DFT results

compound; space group; method; remark; static dielectric constant; experiment
KMg3CdP3; Pmm2; GGA-PBEsol; -; 19.4; -
CsKPb2As2; P3m1; GGA-PBEsol; doubtful; 15.0; -
LiNbS₂; P6̄m2; GGA-PBEsol; doubtful; 16.3; -
CdHfN₂; P3m1; r2SCAN+D3(BJ)-ATM; -; 35.8; -
InGaB2N4; I-42m; GGA-PBEsol; -; 13.6; -
CO₂ (carbon dioxide); P2₁/c; r²SCAN; -; 6.2; CO2 (Pa-3): static permittivity 2.12 (polycrystal, 96% dense, time-domain reflectometry)
Na₃VTe₄; P4̄3m; GGA-PBEsol; doubtful; 4.1; -
BeCdSe2; I-42d; GGA-PBEsol; -; 10.0; -